Formula, Symmetry, System, measured, Method, Remark, Result
AuSe2Br6, P-1, at 2 GPa, -, r²SCAN+D3(BJ), -, a 4.024 Å; lattice parameter b 7.569 Å; c lattice constant 8.648 Å; crystal density 5.542 g/cm^3; average nearest-neighbour interatomic distance 2.405 Å; shortest Br nearest-neighbour distance 2.330 Å
Sr2GeS3, C2/c, -, -, r2SCAN, -, formation energy from the elements -1.7 eV per atom
MnCo3, P63/mmc, +2% biaxial strain in the (0001) plane, -, PBEsol, -, strain component in the direction normal to (0001) -1.165 %
Mn3WO6, R-3, -, -, r2SCAN, not the ground state; doubtful: two programs disagree under PBEsol, reflectivity at 589 nm 23.58 %; extinction coefficient k at 589 nm 1.074; extinction coefficient k at 193 nm 0.920
In5AlP5Bi, P3m1, -, -, r2SCAN, -, calculated band gap 0.0 eV
C6N6S3, P21, at 2 GPa, -, MS0, -, hole conductivity effective mass (directional harmonic mean) 2.670 m₀
RuO4, C2/c, -, -, r²SCAN+rVV10, -, calculated minimum vertical band gap 2.650 eV
Al8PAs5Sb2, R3m, "biaxial ε∥ = +1%, (11-20) plane", -, SCAN+rVV10, -, calculated band gap 0.6 eV
Co3Ag2Cu2, I4mm, -, -, PBEsol, -, magnetization M 0.7 Bohr magnetons per atom
rokühnite (H4FeO2Cl2), -, uniaxially strained by -1.5% along [001], unstrained H4FeO2Cl2 (C2/m): volume = 12.06 Å³/atom (diffraction), vdW-DF-cx, -, atomic volume 11 A^3/atom
Li2CdSiTe4, I-42m, -, -, HSE06, -, a 6.213 Å; c lattice constant 12.63 Å; crystal density 4.531 g/cm^3; average nearest-neighbour interatomic distance 2.614 Å; shortest Li nearest-neighbour distance 2.726 Å; longest Li–neighbour distance in the first coordination sphere 2.726 Å
W2IrRh3Al2, Cmmm, -, -, OFR2, -, DOS within ~0.4 eV of EF 0.350 states/eV per atom
Nb4W2Si3Ge, Immm, -, -, PBEsol, -, atomic volume 15 A^3/atom
Ta4Mo3, R3m, -, -, PET-OMAD-S (machine-learned potential), -, minimum optical phonon frequency ω_min at the Γ point (imaginary modes negative) 106.1 1/cm
Sr3Si2O7, I4/mmm, -, -, r2SCAN, -, hole conductivity effective mass (directional harmonic mean) 1.268 m₀
Sr2PtIn3Ga4, P-4m2, -, -, PBEsol, -, formation energy from the elements -0.4 eV per atom
Hf2Si, I4/mcm, uniaxially strained by +1.5% along [100], -, WC, -, DOS within ~0.2 eV of EF 0.416 states/eV per atom
Sr2ZrPt3Sb4, P-4m2, -, -, HSE06, -, atomic volume 24 A^3/atom
Pd5PbGe, P4/mmm, -, -, r2SCAN, -, formation energy from the elements -0.4 eV per atom
CuTa2W5, Pm, -, -, HSE03, -, calculated band gap 0.0 eV
Hf3IrAg2Al3, P-62m, at 12 GPa, -, PBEsol, -, DOS within ~0.2 eV of EF 0.627 states/eV per atom
UMn4Al8, I4/mmm, -, -, r2SCAN, -, DOS within ~0.4 eV of EF 0.614 states/eV per atom; spin polarization near EF -12.66 %; maximum local spin moment 2.746 Bohr magnetons
Li2MgI4, Cmmm, -, -, PBEsol+D3(BJ), doubtful: it includes the strain energy of another functional's geometry, formation energy from the elements -1.5 eV per atom
MoIr3Al2, P4/mmm, -, -, r2SCAN, -, formation energy from the elements -0.8 eV per atom
Pt5PbP, P4/mmm, "biaxial ε∥ = -1.2%, (110) plane", -, HSEsol+SOC, -, DOS within ~0.2 eV of EF 0.300 states/eV per atom
Sr4CuAuAs2, P4/mmm, -, -, r2SCAN, -, hole conductivity effective mass (directional harmonic mean) 0.127 m₀; arithmetic mean of the Voigt and Reuss shear moduli 28.06 GPa; VRH-averaged elastic modulus E 69.51 GPa; C11 79.80 GPa; C12 36.81 GPa
HgMg2Zn2SeTe4, Cm, -, -, r2SCAN, -, hole conductivity effective mass (directional harmonic mean) 0.268 m₀
C6H22Br4N2Sn, P-1, at 4 GPa, -, vdW-DF-cx, -, hole conductivity effective mass (directional harmonic mean) 2.093 m₀
BaNbP2, R-3m, -, -, PET-OMat-S (machine-learned potential), -, arithmetic mean of the Voigt and Reuss shear moduli 44.46 GPa; VRH-averaged elastic modulus E 112.2 GPa; C11 125.0 GPa; C12 33.49 GPa; C13 64.14 GPa; C33 146.0 GPa
FeCo6Ge, P-6m2, -, -, LDA, -, element-resolved orbital moment for the most magnetic element 0.048 Bohr magnetons; Poisson's ratio (Voigt–Reuss–Hill average) 0.322; vL (polycrystal) 6.088 km/s; transverse sound velocity vt of the polycrystalline aggregate 3.120 km/s; elastic Debye temperature θD 478.4 K
HgSnGaF6, P3, -, -, r²SCAN+rVV10, -, formation energy from the elements -2.3 eV per atom
Fe14CoCd, Cmmm, -, -, r2SCAN, -, a 5.827 Å; lattice parameter b 8.256 Å; c lattice constant 8.113 Å; crystal density 8.111 g/cm^3; average nearest-neighbour interatomic distance 2.465 Å; shortest Fe nearest-neighbour distance 2.402 Å